{"compound": "ScZrS₃", "space_group": "P-6c2, no. 188", "method": "DFT (r2SCAN)", "density of states within about 0.4 eV of the Fermi level [states/eV per atom]": 0.258, "shear modulus (Hill average) [GPa]": 39.48, "Young's modulus (Hill average) [GPa]": 93.22, "elastic constant C11 [GPa]": 80.72, "elastic constant C12 [GPa]": 27.07, "elastic constant C13 [GPa]": 17.62}
{"compound": "ScAlGe", "system": "(100)-cut slab, ~8 Å thick, indexed on the ordered crystal's axes, outermost Al replaced by Tl", "method": "hybrid DFT (HSE06)", "computed band gap [eV]": 0.00}
{"compound": "LuZnSn2", "space_group": "P4/nmm", "method": "DFT (r2SCAN)", "volume [Å³ per atom]": 22.2}
{"compound": "MnIr₄", "space_group": "I4/m, no. 87", "system": "(001) face, 3.8 Å thick", "method": "DFT (r2SCAN)", "remark": "not the ground state; doubtful", "net magnetic moment [μB per atom]": 0.51}
{"compound": "MnFe2Ni3", "space_group": "P4/nmm", "system": "(100) surface, 3.5 Å film", "method": "DFT (r2SCAN)", "remark": "doubtful", "spin polarisation near the Fermi level [%]": -63.20}
{"compound": "CdI2", "space_group": "C2/m", "method": "HSE06+D3", "computed band gap [eV]": 3.30, "lab value": "CdI2 (phase not stated): band gap 3.5 eV"}
{"compound": "BaZn₂Bi₂", "space_group": "I4/mmm, no. 139", "system": "neutral native barium interstitial (Baᵢ), calculated in a cell of 25 atoms", "method": "r2SCAN+SOC", "density of states within about 0.4 eV of the Fermi level [states/eV per atom]": 0.317}
{"compound": "RuCo4Ni2", "space_group": "I4mm", "method": "r2SCAN+rVV10", "density of states within about 0.4 eV of the Fermi level [states/eV per atom]": 1.000, "spin polarisation near the Fermi level [%]": -49.85, "largest spin moment on one atom [μB]": 1.983}
{"compound": "Ni₈ZnSi₂", "space_group": "Immm, no. 71", "method": "DFT (PBEsol)", "remark": "without LO-TO splitting", "highest zone-center phonon frequency [cm⁻¹]": 393}
{"compound": "NiGa₅", "space_group": "I4/mcm, no. 140", "system": "nickel-site manganese (Mn_Ni), site fraction 1/4", "method": "MACE-MPA-0 (machine-learned potential)", "substitution energy [eV]": 0.39}
{"compound": "Eu₂GeAs₂", "space_group": "Cmc2₁, no. 36", "method": "DFT (PBEsol)", "net magnetic moment [μB per atom]": 2.78}
{"compound": "Al₃PAs₂", "space_group": "Imm2, no. 44", "system": "(010) face, 17.9 Å thick", "method": "TPSS", "surface energy [J/m²]": 0.74}
{"compound": "La₂Pd₂SiGe₃", "space_group": "Amm2, no. 38", "method": "hybrid DFT (HSE06)", "volume [Å³ per atom]": 20.6}
{"compound": "TiCoPtGa", "space_group": "I-4m2", "method": "DFT (PBEsol)", "volume [Å³ per atom]": 13.3}
{"compound": "ZnTa2O6", "space_group": "P42/mnm", "system": "C substituting for O (site 1 of 2), 1 in 24", "method": "DFT (PBEsol)", "substitution energy [eV]": 8.50}
{"compound": "La₅RuTe₄", "space_group": "I4/m, no. 87", "method": "DFT (PBEsol)", "bulk modulus [GPa]": 55}
{"compound": "SrRh₆SiAs₃", "space_group": "P-6m2, no. 187", "system": "neutral arsenic vacancy (V_As), 33-atom simulation cell, with respect to the elemental phases", "method": "hybrid DFT (HSE06)", "remark": "doubtful: it includes the strain energy of another functional's geometry", "formation energy [eV]": 2.95}
{"compound": "V₂MoSi", "space_group": "Ama2, no. 40", "system": "(110) face, 3.8 Å thick", "method": "PET-MAD-S 1.6 (machine-learned potential)", "surface energy [J/m²]": 2.77}
{"compound": "CsGaH4", "space_group": "Pnma", "method": "vdW-DF3-opt2", "remark": "doubtful: it includes the strain energy of another functional's geometry", "formation energy [eV per atom]": -0.25}
{"compound": "RuRhZnSn", "space_group": "F-43m", "system": "(110) surface, 8.7 Å film", "method": "HISS+SOC", "work function [eV]": 4.74}
{"compound": "MoPd₂Si₃", "space_group": "Pmc2₁, no. 26", "system": "(110) face, 9.6 Å thick", "method": "DFT (PBEsol)", "surface energy [J/m²]": 2.06}
{"compound": "epsilon-Ti₂N", "space_group": "P4₂/mnm, no. 136", "system": "neutral nitrogen vacancy (V_N), calculated in a cell of 24 atoms", "method": "DFT (r2SCAN)", "mean outward shift of the defect site's first shell of neighbours [Å]": 0.028, "largest shift of a host atom [Å]": 0.066}
{"compound": "PdNi₄", "space_group": "C2/m, no. 12", "system": "(001) face, 5.3 Å thick", "method": "MEAM (force field)", "surface energy [J/m²]": 2.01}
{"compound": "La₂Rh₂Ga", "space_group": "Cmce, no. 64", "method": "hybrid DFT (HSE06)", "remark": "doubtful: it includes the strain energy of another functional's geometry", "formation energy [eV per atom]": -0.94}
{"compound": "VAgAl₂", "space_group": "P4/mmm, no. 123", "system": "neutral silver-on-vanadium antisite defect (Ag_V), 32-atom simulation cell, with respect to the elemental phases", "method": "AM05", "remark": "doubtful: it includes the strain energy of another functional's geometry", "formation energy [eV]": 0.70}
{"compound": "HgGeSb₂", "space_group": "I-42d, no. 122", "system": "(110) face, 6.7 Å thick", "method": "hybrid DFT (HSE06)", "remark": "doubtful: it includes the strain energy of another functional's geometry", "surface energy [J/m²]": 0.41}
{"compound": "BaCrO₄", "space_group": "Pnma, no. 62", "method": "hybrid DFT (HSE06)", "lattice constant a [Å]": 9.076, "lattice constant b [Å]": 5.609, "lattice constant c [Å]": 7.356, "lab value": "a = 9.117, b = 5.526, c = 7.335 Å (powder X-ray diffraction at ambient conditions, on the paper's own axes)"}
{"compound": "cubic Laves phase TiCr₂", "system": "titanium-site scandium (Sc_Ti), site fraction 1/8", "method": "DFT (r2SCAN)", "density of states within about 0.4 eV of the Fermi level [states/eV per atom]": 0.676}
{"compound": "LiAgBi2Se4", "space_group": "P2/m", "method": "DFT (r2SCAN)", "lattice constant a [Å]": 7.055, "lattice constant b [Å]": 4.148, "lattice constant c [Å]": 7.174}
{"compound": "Au2In3Sb", "space_group": "P-4m2", "system": "Ga substituting for Au, 1 in 8", "method": "DFT (PBEsol)", "density of states within about 0.4 eV of the Fermi level [states/eV per atom]": 0.377}
{"compound": "Nb₄CrSi₃", "space_group": "I4/mcm, no. 140", "system": "(101) face, 4.4 Å thick", "method": "DFT (r2SCAN)", "work function [eV]": 4.16}
{"compound": "Ge₂SiN₄", "space_group": "I-42d, no. 122", "method": "DD-r2SCANH", "computed widest gap near the Fermi level [eV]": 4.697, "computed gap between filled and empty levels [eV]": 4.697}